{"compound": "RbFeSe2", "space_group": "C2/c, #15", "method": "r²SCAN", "shear modulus [GPa]": 12, "Young's modulus [GPa]": 30}
{"compound": "NaSc3Ti5V6N15", "space_group": "C2, #5", "method": "r²SCAN", "shear modulus [GPa]": 174, "Young's modulus [GPa]": 420}
{"compound": "TcTe2O6", "space_group": "I4cm, #108", "method": "r²SCAN", "shear modulus [GPa]": 36, "Young's modulus [GPa]": 88}
{"compound": "Y2O3", "space_group": "I-42d", "method": "r²SCAN", "shear modulus [GPa]": 58, "Young's modulus [GPa]": 152, "experiment": "Y2O3 (Ia-3): shear modulus 67 GPa, Young's modulus 175 GPa (298 K)"}
{"compound": "MgAl2GeO6", "space_group": "P21/c, #14", "method": "r²SCAN", "shear modulus [GPa]": 96, "Young's modulus [GPa]": 241}
{"compound": "calcium difluoride (CaF2)", "space_group": "P42/mnm, #136", "method": "r²SCAN", "shear modulus [GPa]": 23, "Young's modulus [GPa]": 63, "experiment": "CaF2 (Fm-3m): Young's modulus 110 GPa (295.5 K, Hill average of single-crystal constants); CaF2 (cubic, Fm-3m): shear modulus 42 GPa (293 K, polycrystal average from single-crystal data)"}
{"compound": "Ni5Si3", "space_group": "P63/mcm", "method": "r²SCAN", "shear modulus [GPa]": 66, "Young's modulus [GPa]": 176, "experiment": "Ni5Si3 (phase not stated): Young's modulus 176.58 GPa"}
{"compound": "spinel trizirconium tetranitride", "method": "r²SCAN", "shear modulus [GPa]": 91, "Young's modulus [GPa]": 239, "experiment": "Zr3N4 (Pnma): Young's modulus 171.5 GPa (film, mean of five paired hardness and modulus readings)"}
{"compound": "Tc3CN", "space_group": "P63mc", "method": "r²SCAN", "shear modulus [GPa]": 158, "Young's modulus [GPa]": 415}
{"compound": "P2SeS4", "space_group": "C2", "method": "r²SCAN", "shear modulus [GPa]": 9, "Young's modulus [GPa]": 21}
{"compound": "V2Co3RhGa2", "space_group": "Pn-3m, #224", "method": "r²SCAN", "shear modulus [GPa]": 96, "Young's modulus [GPa]": 251}
{"compound": "Ca8La4Ni3Ti6N18", "space_group": "C2/m, #12", "method": "r²SCAN", "shear modulus [GPa]": 42, "Young's modulus [GPa]": 112}
{"compound": "Nb3CrGaN", "space_group": "P213, #198", "method": "r²SCAN", "shear modulus [GPa]": 115, "Young's modulus [GPa]": 290}
{"compound": "ZrTaCo2", "space_group": "P21/m, #11", "method": "GGA-PBEsol", "shear modulus [GPa]": 44, "Young's modulus [GPa]": 123}
{"compound": "Re2BrCl7", "space_group": "P21/c, #14", "method": "r²SCAN+rVV10", "shear modulus [GPa]": 11, "Young's modulus [GPa]": 26}
{"compound": "LiAgFeNbO5", "space_group": "C2, #5", "method": "r²SCAN", "shear modulus [GPa]": 28, "Young's modulus [GPa]": 77}
{"compound": "Be5NiO4", "space_group": "P-4m2", "method": "r²SCAN", "shear modulus [GPa]": 110, "Young's modulus [GPa]": 277}
{"compound": "YCo", "space_group": "I41/amd", "method": "r²SCAN", "shear modulus [GPa]": 39, "Young's modulus [GPa]": 98}
{"compound": "K2Na2CdSbAs", "space_group": "R3m, #160", "method": "r²SCAN", "shear modulus [GPa]": 7, "Young's modulus [GPa]": 19}
{"compound": "Mg4Ru2O9", "space_group": "P-3c1, #165", "method": "r²SCAN", "shear modulus [GPa]": 87, "Young's modulus [GPa]": 222}
{"compound": "Bi12NiO20", "space_group": "C2, #5", "method": "r²SCAN+U", "shear modulus [GPa]": 30, "Young's modulus [GPa]": 75}
{"compound": "Mn4O5(OH)3", "space_group": "P1, #1", "method": "r²SCAN+U", "shear modulus [GPa]": 68, "Young's modulus [GPa]": 178}
{"compound": "NbMn2 Laves phase", "method": "r²SCAN+rVV10", "shear modulus [GPa]": 104, "Young's modulus [GPa]": 239}
{"compound": "moly disulfide (MoS2)", "space_group": "I-42d, #122", "method": "r²SCAN+D4", "shear modulus [GPa]": 11, "Young's modulus [GPa]": 27, "experiment": "MoS2 (phase not stated): Young's modulus 270 GPa (2D material)"}
{"compound": "MnFeN", "space_group": "P31m", "method": "LDA", "shear modulus [GPa]": 77, "Young's modulus [GPa]": 196}
{"compound": "Li5SbTe", "space_group": "I41md, #109", "method": "r²SCAN+rVV10", "shear modulus [GPa]": 24, "Young's modulus [GPa]": 57}
{"compound": "CdGa6GeAs8", "space_group": "P-42m, #111", "method": "r²SCAN", "shear modulus [GPa]": 42, "Young's modulus [GPa]": 106}
{"compound": "MnPd7Be8", "space_group": "Pm-3m", "method": "r²SCAN", "shear modulus [GPa]": 72.6, "Young's modulus [GPa]": 191}
{"compound": "La12Fe6Sb", "space_group": "Im-3, #204", "method": "r²SCAN", "shear modulus [GPa]": 13, "Young's modulus [GPa]": 36}
{"compound": "SrCaCo4P4", "space_group": "P4/mmm, #123", "method": "r²SCAN", "shear modulus [GPa]": 60, "Young's modulus [GPa]": 146}
{"compound": "Cu3Ga5P2Se6", "space_group": "I-43m, #217", "method": "r²SCAN+rVV10", "shear modulus [GPa]": 37, "Young's modulus [GPa]": 95}
{"compound": "MnCo3", "space_group": "Immm, #71", "method": "r²SCAN", "shear modulus [GPa]": 111, "Young's modulus [GPa]": 276}